Sn₂GeS₃Se₃ (P31m)
functional: r2SCAN+D3(BJ)-ATM
highest zone-centre vibration of the computed cell: 334.2 cm⁻¹
energy of mixing from GeSSe and SnSSe in the P3m1 structure: 13.21 meV/atom

Ti₂MnOs (Fm3̄m)
functional: r2SCAN+rVV10
largest spin moment on one atom: 1.720 μB

PbCdTe₂ (R3̄m), neutral Pb on the Cd site (Pb_Cd), 28-atom cell
functional: PBEsol
density of states within about 0.4 eV of the Fermi level: 0.141 states/eV per atom

HfTa₂Ge₄Si₂ (P2)
functional: PBE
density of states within about 0.4 eV of the Fermi level: 0.255 states/eV per atom

alpha-quartz SiO2 (P3221), Ag substituting for Si, 1 in 9
functional: PBE
mean distance from the doped site to its 4 nearest neighbours: 2.003 Å

Fe3Ge2 (P-6m2), (11-20) surface, 3.9 Å film
functional: LDA
work function: 4.57 eV

Cd₂ZnS₃(112̄0) slab (P3m1), 6.1 Å film
functional: MACE-MPA-0 (machine-learned potential)
surface energy: 0.36 J/m2

wolframite-type manganese molybdate(001) slab, 5.0 Å film
functional: PBE
remark: not the ground state
ionization energy: 5.85 eV

tantalum carbide (I4/mmm)
functional: PBEsol
volume: 11.0 Å³/atom
lab value: TaC (Fm-3m): volume = 11.04 Å³/atom (diffraction)

NiAs-type platinum monobismuthide
functional: PBE
density of states within about 0.4 eV of the Fermi level: 0.456 states/eV per atom

wurtzite SnC (P63mc)
functional: PBEsol
calculated smallest direct gap: 0.965 eV

cubic antiperovskite Sr₃PbO
functional: PBE
remark: doubtful
shear modulus (Hill average): 32.98 GPa
Young's modulus (Hill average): 78.20 GPa
elastic constant C11: 78.09 GPa
elastic constant C12: 23.15 GPa
elastic constant C44: 37.26 GPa
Poisson's ratio (Hill average): 0.186

CaBi2 (Cmcm), (001) surface, 11.3 Å film
functional: PBEsol+D3(BJ)
density of states within about 0.2 eV of the Fermi level: 0.668 states/eV per atom

Pt₆ZnAl (P4/mmm), Ge incorporated on the Al sublattice (Ge_Al), 1 in 4
functional: PBEsol
substitution energy: 1.59 eV

W₄SeS₇ (R3m), 2D sheet, 2 layers
functional: HSE06@PBE
calculated band gap: 1.87 eV

Ga₂PAs(112̄0) slab (P3m1), 5.9 Å film
functional: HSE06@PBE
calculated band gap: 1.53 eV
lab value: bulk Ga2PAs (alloy, F-43m): band gap = 2.0 eV (300 K)

Pb3Sn2S5 (C2/m), Sb substituting for S (site 1 of 3), 1 in 15
functional: MS2
remark: doubtful: the cells may differ in a second way, such as a distortion that only some of them made, so their differences needn't come from the stated change
calculated widest gap near the Fermi level: 0.313 eV
calculated gap between filled and empty levels: 0.000 eV

wurtzite InN (P63mc)
functional: r2SCAN
lattice constant a: 3.551 Å
lattice constant c: 5.728 Å
lab value: a = 3.533, c = 5.693 Å (hexagonal)

GeBi2Te4 (R-3m), sheet, 2 layers
functional: rev-vdW-DF2
electron affinity: 4.41 eV

ZnTe (F-43m), (110) surface, 6.5 Å film
functional: HSE06
calculated band gap: 2.46 eV
lab value: bulk ZnTe (cubic, F-43m): band gap = 2.25 eV (300 K)

SrCaTi₂O₆, (100)-cut slab, about 8 Å thick, with Se for the outermost O
functional: PBE0+D3(BJ)
electron affinity: 5.23 eV

ScNbInC (P6₃mc)
functional: PBE
lattice constant a: 3.249 Å
lattice constant c: 14.86 Å

HfZr₃O₈ (Pmm2), Nb incorporated on the Zr sublattice (Nb_Zr) (site 1 of 2), 1 in 6
functional: PBEsol
net spin moment of the cell: 0.999 μB

InGa₅N₆ (R3), neutral N monovacancy (V_N) (site 3 of 4), 24-atom cell, from the pure elements
functional: PBEsol
defect formation energy: 3.04 eV

NbWMoSi₆ (Fmm2)
functional: r2SCAN
density of states within about 0.4 eV of the Fermi level: 0.247 states/eV per atom

wurtzite AlP (P63mc), (11-20) surface, 7.7 Å film
functional: r2SCAN+D3(BJ)
ionization energy: 6.15 eV

HfZr₂CN₂ (P3̄m1), S incorporated on the C sublattice (S_C), 1 in 4
functional: PET-MAD-S 1.6 (machine-learned potential)
substitution energy: 0.27 eV

bcc tantalum, neutral C interstitial (Cᵢ), 32-atom cell
functional: PBEsol
density of states within about 0.4 eV of the Fermi level: 1.103 states/eV per atom

LaYPd₅Zn₅ (P3m1), Al incorporated on the Zn sublattice (Al_Zn) (site 3 of 3), 1 in 15
functional: PBEsol
density of states within about 0.4 eV of the Fermi level: 0.431 states/eV per atom

K₂AgTaS₄(010) slab (Fddd), 16.9 Å film
functional: LAK
electron affinity: 3.08 eV

GeSiO₄(010) slab (P2₁2₁2), 7.0 Å film
functional: PET-OMat-S (machine-learned potential)
surface energy: 1.14 J/m2

MnBi2Te4 (R-3m)
functional: PBE+D3(BJ)
calculated widest gap near the Fermi level: 0.261 eV
calculated gap between filled and empty levels: 0.261 eV
lab value: band gap = 0.17 eV (single crystal, 30 K, infrared interband onset)